ordered Sn0.5Ge0.5 (P6_3mc), +1% uniaxial strain along [0001] / hybrid DFT (HSE06) / calculated energy band gap 0.00 eV
CMn2 (P-3m1) / hybrid DFT (HSE06) / calculated energy band gap 0.00 eV
PtNiSi (F-43m) / DFT (PBEsol) / volume 13.7 Å³/atom
BaPd2Au4 (I4/mmm) / r²SCAN+SOC / volume 19.9 Å³/atom
MgRu2Al3 (P4/mmm) / PET-OMAD-S (machine-learned potential) (remark: without LO-TO splitting) / highest-frequency Γ mode without LO–TO splitting 416 cm^-1
rubidium tetrachlorozincate (Rb2ZnCl4) (I4/mmm) / DFT (LDA) / Θ_D (elastic) 201.3 K
zirconium digermanide (ZrGe2) (Fddd) / DFT (r2SCAN) / electrical resistivity at 300 K 16.7 μΩ·cm; vs experiment: ZrGe2 (Cmcm): resistivity = 126 μΩ cm (298 K)
SrCa3N2Br2 (Pm) / DFT (PBEsol) / volume 20.9 Å³/atom
LaTi2Ir2 (I4/mmm) / hybrid DFT (HSE06) / volume 19.9 Å³/atom
barium monosilicide (BaSi) (Cmcm) / DFT (PBEsol) (remark: without LO-TO splitting) / highest-frequency Γ mode without LO–TO splitting 349 cm^-1
Cs5H3F2 (C2/m), -1.2% biaxial strain in the (001) plane / DFT (r2SCAN) / volume 29.3 Å³/atom
Hf2Zr2N3 (I4/mmm), on the lattice of Hf2Nb2N3 / r²SCAN+rVV10 / electronic density of states near the Fermi level (within about 0.2 eV) 0.453 states/eV per atom
Zr2GaN (R-3m), on the lattice of Ti2GaN / DFT (PBEsol) / wavenumber of the lowest-lying optical phonon at the Brillouin zone centre (negative if imaginary) 170.0 cm^-1
Ta3W2N5 (P-6m2), on the lattice of Ta3Nb2N5 / DFT (PBEsol) (remark: doubtful) / electrical resistivity at 300 K 118.6 μΩ·cm
WNi3MgZn (I4/mmm) / DFT (PBEsol) / formation energy from the elements -0.14 eV per atom
La6As2SbBi3 (C2/m), at 3 GPa / DFT (r2SCAN) / volume 32.6 Å³/atom
IrPTe (P2_13) / PET-OMAD-S (machine-learned potential) / volume 18.3 Å³/atom
lead(IV) chloride (PbCl4) (I-42m), at 1.5 GPa / r²SCAN+D3(BJ) / volume 27.4 Å³/atom; vs experiment: PbCl4 (C2/c) at ambient pressure: volume = 30.40 Å³/atom (150 K, diffraction)
BeZn4S3Te2 (R3m) / HLE17 / calculated smallest direct gap 1.365 eV
Ba2CuAgCd2S5 (Cm) / hybrid DFT (HSE06) / unit-cell edge length a 14.56 angstrom / lattice parameter b 4.182 angstrom / lattice parameter c 9.595 angstrom / D_calc 5.207 g/cm³ / ⟨d_NN⟩ 2.595 angstrom / β (conventional cell) 114.8 deg
Al4P3Bi (R3m) / r²SCAN-L / volume 22.8 Å³/atom
CoCuAl (I4mm), -3.6% uniaxial strain along [110], other dimensions held / hybrid DFT (HSE06) / calculated energy band gap 0.00 eV
tellurium (Te) (P3_121), -1% uniaxial strain along [0001] / PET-OMat-S (machine-learned potential) (remark: without LO-TO splitting) / highest-frequency Γ mode without LO–TO splitting 129 cm^-1; vs experiment: unstrained Te (P3221): highest zone-centre phonon = 141 cm⁻¹ (Raman at room temperature)
PdGa2 (Fm-3m) / DFT (LDA) / volume 16.6 Å³/atom